Calculated properties

At the LDA+U level, ilmenite nickel(II) titanate (space group R-3) (remark: not the ground state) shows a net magnetic moment of 0.40 μB/atom. In experiments on it, the saturation moment per atom is 0.446 μB (in a saturating field, 1.5 K, pulsed-field magnetisation).